{"compound": "InP", "method": "DFT-PBE", "bulk modulus [GPa]": 60, "observed": "bulk modulus 71 GPa (from measured elastic constants)"}
{"compound": "WMoSe3Te", "space_group": "P3m1, No. 156", "system": "neutral Se-site vacancy (VSe) (site 3 of 6), 36-atom cell", "method": "PBE+D3(BJ)", "mean outward shift of the defect site's first shell of neighbours [Å]": 0.003, "largest shift of a host atom [Å]": 0.070}
{"compound": "B1 BaO (0 0 1)", "system": "16.8 Å film", "method": "rigid-ion Morse (force field)", "surface energy [J/m²]": 0.58}
{"compound": "WSTe", "space_group": "Cm, No. 8", "method": "PET-OMAD-S+D3(BJ) (machine-learned potential)", "volume [Å³ per atom]": 20.3}
{"compound": "beta-Si3N4", "space_group": "P63/m", "system": "(0001) surface, 5.8 Å film", "method": "DFT (LDA)", "electron affinity [eV]": 4.13, "observed": "Si3N4 (amorphous): electron affinity 2 eV"}
{"compound": "SrIn2", "system": "(10-10) film, about 9 Å thick", "method": "WC", "work function [eV]": 4.25}
{"compound": "Li4Fe4S4TeSe3", "space_group": "P3m1, No. 156", "method": "SevenNet-0 (machine-learned potential)", "highest zone-centre vibration of the computed cell [cm⁻¹]": 358.1, "energy of mixing from LiFeSSe and LiFeSTe in the P3m1 structure [meV/atom]": 8.007}
{"compound": "ThGeO4 (1 0 0)", "space_group": "I41/amd, No. 141", "system": "10.9 Å film", "method": "r²SCAN+D3(BJ)", "ionization potential [eV]": 7.29}
{"compound": "Mn2V2O7 (0 1 0)", "space_group": "C2/m, No. 12", "system": "12.8 Å film", "method": "DFT-PBE", "largest spin moment on one atom [μB]": 4.563}
{"compound": "In3Al3P3SbAs2", "space_group": "Pm, No. 6", "method": "HSEsol", "remark": "doubtful: it includes the strain energy of another functional's geometry", "energy of mixing from InAlPAs and InAlPSb in the Pmm2 structure [meV/atom]": 6.419}
{"compound": "BaAl4 (1 0 0)", "space_group": "I4/mmm, No. 139", "system": "9.0 Å film", "method": "WC", "density of states within about 0.2 eV of the Fermi level [states/eV per atom]": 0.478}
{"compound": "Ta2O5 (0 1 0)", "space_group": "Pmmn, No. 59", "system": "13.1 Å film", "method": "DFT-PBE", "electron affinity [eV]": 4.53, "observed": "Ta2O5 (phase not stated): electron affinity 3.3 eV"}
{"compound": "costibite CoSbS (1 0 0)", "space_group": "Pmn21, No. 31", "system": "8.9 Å film", "method": "DFT-PBEsol", "surface energy [J/m²]": 1.28}
{"compound": "TiBiFe2O6", "space_group": "R3, No. 146", "method": "SevenNet-l3i5 (machine-learned potential)", "remark": "not the ground state", "volume [Å³ per atom]": 12.2}
{"compound": "ordered Sn0.2Ge0.8", "space_group": "C2/m, No. 12", "system": "neutral H at an interstitial site (H_i), 30-atom cell, Ge-rich", "method": "WC", "remark": "doubtful: it includes the strain energy of another functional's geometry", "defect formation energy [eV]": 1.35}
{"compound": "zircon-type CaCrO4 (1 1 0)", "system": "13.0 Å film", "method": "DFT-PBE", "remark": "doubtful", "ionization potential [eV]": 7.46}